Computed values

We ran r2SCAN on V8Cr [I4/mmm] (same cell size and shape as Ti8Cr) and found that its density of states within about 0.2 eV of the Fermi level is 1.995 states/eV per atom.
We ran SCAN on Nb4AlGeC2 [P-6m2] and found that its density of states within about 0.2 eV of the Fermi level is 0.354 states/eV per atom.
We ran HSE06 on Fe3N2 [R-3c] and found that its density of states within about 0.2 eV of the Fermi level is 0.586 states/eV per atom.
We ran PBEsol on SmScSi [I4/mmm] (+1.2% biaxial strain in the (100) plane) and found that its density of states within about 0.2 eV of the Fermi level is 3.886 states/eV per atom, its spin polarisation near the Fermi level is 90.62 %, its largest spin moment on one atom is 5.474 μB, its energy relative to the unstrained cell is 1.275 meV/atom and its mean in-plane stress, positive in tension is 1.247 GPa.
When Ta4AlGe [I422] is calculated with PBEsol, the density of states within about 0.2 eV of the Fermi level is 0.607 states/eV per atom.
We ran PBEsol+SOC on Ru4Al5Ge [Cmmm] and found that its density of states within about 0.2 eV of the Fermi level is 0.213 states/eV per atom.
When inverse Heusler Fe2CoSi [F-43m] is calculated with r2SCAN, the density of states within about 0.2 eV of the Fermi level is 0.519 states/eV per atom, the mean Fermi velocity is 3.848 10⁵ m/s, the spin polarisation near the Fermi level is -7.36 %, the shear modulus (Hill average) is 111.9 GPa, the Young's modulus (Hill average) is 286.4 GPa and the elastic constant C11 is 301.1 GPa.
We ran HSE12 on Pd6BiTe2 [I4mm] and found that its density of states within about 0.2 eV of the Fermi level is 0.297 states/eV per atom.
We ran vdW-DF-cx on IrNiCu2 [C2/m] and found that its density of states within about 0.2 eV of the Fermi level is 1.013 states/eV per atom and its mean Fermi velocity is 2.782 10⁵ m/s.
We ran r2SCAN on Pt4Ni5 [I4/mmm] (+1.6% (001) biaxial strain) and found that its density of states within about 0.2 eV of the Fermi level is 1.209 states/eV per atom, its spin polarisation near the Fermi level is -69.47 % and its largest spin moment on one atom is 0.934 μB.
When gamma′-Ni3Al [Pm-3m] (+2% (001) biaxial strain) is calculated with r2SCAN, the density of states within about 0.2 eV of the Fermi level is 0.607 states/eV per atom, the mean Fermi velocity is 3.028 10⁵ m/s, the spin polarisation near the Fermi level is -64.52 %, the largest spin moment on one atom is 0.349 μB, the energy relative to the unstrained cell is 5.584 meV/atom and the mean in-plane stress, positive in tension is 4.018 GPa. Measurements on unstrained Ni3Al (cubic Cu3Au type (L1_2), Pm-3m) find an ordered moment of 0.075 μB (for Ni, magnetisation).
We ran LDA on Fe7Ni3 [C2/m] (+2% uniaxial strain parallel to [001]) and found that its density of states within about 0.2 eV of the Fermi level is 1.514 states/eV per atom, its spin polarisation near the Fermi level is 5.99 % and its largest spin moment on one atom is 2.055 μB.
When CrRh5 [P4/mmm] (-2.4% uniaxial strain parallel to [100]) is calculated with MS-B86bl, the density of states within about 0.2 eV of the Fermi level is 1.043 states/eV per atom, the energy relative to the unstrained cell is 12.81 meV/atom and the uniaxial stress, positive in tension is -12.81 GPa.
When W7Ge [I4/mmm] is calculated with SOGGA11, the density of states within about 0.2 eV of the Fermi level is 0.533 states/eV per atom.
We ran PBEsol on Hf2Ni2Au [P4/mbm] (-3% (100) biaxial strain) and found that its density of states within about 0.2 eV of the Fermi level is 0.505 states/eV per atom, its energy relative to the unstrained cell is 26.49 meV/atom and its mean in-plane stress, positive in tension is -9.466 GPa.
We ran PBEsol on ZrNi2Sb [Fm-3m] and found that its density of states within about 0.2 eV of the Fermi level is 0.371 states/eV per atom and its mean Fermi velocity is 5.992 10⁵ m/s.
We ran r2SCAN on Ru5CoPd3Pt [Pmm2] (same cell size and shape as Fe5CoPd3Pt) and found that its density of states within about 0.2 eV of the Fermi level is 1.132 states/eV per atom, its spin polarisation near the Fermi level is 0.06 % and its largest spin moment on one atom is 1.873 μB.
We ran TASK on FeSi-type CrGe (6 GPa) and found that its density of states within about 0.2 eV of the Fermi level is 0.516 states/eV per atom, its spin polarisation near the Fermi level is -35.25 % and its largest spin moment on one atom is 2.114 μB.
When NiAs-type NbS [P63/mmc] (-2.25% uniaxial strain along [11-20]) is calculated with rMGGAC, the density of states within about 0.2 eV of the Fermi level is 0.644 states/eV per atom and the mean Fermi velocity is 5.636 10⁵ m/s.
When RuCoSi [P4/nmm] (-1.5% biaxial strain in the (001) plane) is calculated with PBEsol, the density of states within about 0.2 eV of the Fermi level is 1.272 states/eV per atom, the spin polarisation near the Fermi level is -7.09 %, the largest spin moment on one atom is 0.278 μB, the energy relative to the unstrained cell is 7.384 meV/atom and the mean in-plane stress, positive in tension is -6.431 GPa.
We ran BEEF-vdW on RuAgCo2Al4 [I4/mmm] and found that its density of states within about 0.2 eV of the Fermi level is 0.437 states/eV per atom, its shear modulus (Hill average) is 85.87 GPa, its Young's modulus (Hill average) is 218.2 GPa, its elastic constant C11 is 271.4 GPa, its elastic constant C12 is 92.76 GPa and its elastic constant C13 is 125.5 GPa.
When ScAg5 [C2/m] is calculated with SG4, the density of states within about 0.2 eV of the Fermi level is 0.477 states/eV per atom.
We ran LDA on TiMoS2Te2 [P-6m2] (+2.25% equibiaxial strain in (0001), other strain components zero) (remark: doubtful: the smearing may have much effect on the result) and found that its density of states within about 0.2 eV of the Fermi level is 0.651 states/eV per atom and its largest spin moment on one atom is 0.000 μB.
We ran r2SCAN on infinite-layer SrCuO2 [P4/mmm] and found that its density of states within about 0.2 eV of the Fermi level is 0.175 states/eV per atom, its mean Fermi velocity is 6.866 10⁵ m/s, its shear modulus (Hill average) is 73.42 GPa, its Young's modulus (Hill average) is 183.9 GPa, its elastic constant C11 is 271.4 GPa and its elastic constant C12 is 123.4 GPa.